Computed values

hexagonal SZn, under 5 GPa pressure by GGA-PBEsol => bulk modulus B 100 GPa; vs observed: SZn (P63mc) at ambient pressure: bulk modulus = 76 GPa (single crystal)